r²SCAN gives Co2Ru2GeSi [P4mm] a DOS near EF (about ±0.2 eV) of 0.745 states/eV per atom, a spin polarization near the Fermi level of -11.14 % and a maximum site-projected spin moment of 1.841 μ_B.
r²SCAN predicts that PdCu4Ag2In2 [C2/m] has an E_f of -0.05 eV per atom.
In experiments on Ba2BiNbO6 (double perovskite, R-3), the band gap is 2.8 eV (film, 300 K, UV-vis-NIR absorption). GGA-PBEsol predicts that Ba2BiNbO6 [C2/m] has a calculated energy band gap of 1.98 eV.
optB88-vdW predicts that WTa2Si2C5 [R3m] has a DOS near EF (about ±0.2 eV) of 0.397 states/eV per atom.
AM05 gives Tl3WO3F3 [R3] (remark: doubtful) a hole effective mass (harmonic mean over directions) of 1.536 mₑ.
LDA gives Ta2Mo5 [I4/mmm] an E_f of -0.14 eV per atom.
GFN1-xTB (tight binding) predicts that Ge3Si3C4 [R3m] (at 2 GPa) (remark: doubtful: it relaxed to a cell whose proportions differ from the given one's by over 8%) has an average volume per atom of 14.1 Å3/atom.
PBE+U predicts that MnCo3Ge2O8 [Imma] has a maximum site-projected spin moment of 4.600 μ_B.
PBEsol+D3 predicts that MgHgGe2P4 [I-4] (+1.2% uniaxial strain along [001]) has an average volume per atom of 21.7 Å3/atom.
WC predicts that RbCaVI2Cl4 [C2] (spins ferromagnetic) has a net magnetization of 0.22 μ_B/atom.
HSE06 gives ZrSi7C3Ge5 [R3m] a calculated energy band gap of 0.00 eV.
GGA-PBEsol gives KRhGeS4 [Imma] a calculated minimum direct energy gap of 0.537 eV.
LAK predicts that ZrTiPd2 [P4/mmm] has an E_f of -0.45 eV per atom.
r²SCAN predicts that MgAlInSnO6 [R3] has an effective mass of electrons of 0.29 mₑ.
In experiments on unstrained CrSi2 (P6222), the smallest direct gap is 0.67 eV (optical absorption). r²SCAN predicts that hexagonal CrSi2 (-1.5% biaxial strain in the (0001) plane) has a calculated minimum direct energy gap of 0.869 eV.
MS0 predicts that Co2O [Pnnm] (remark: doubtful: the cell isn't fully relaxed) has an average volume per atom of 10.6 Å3/atom.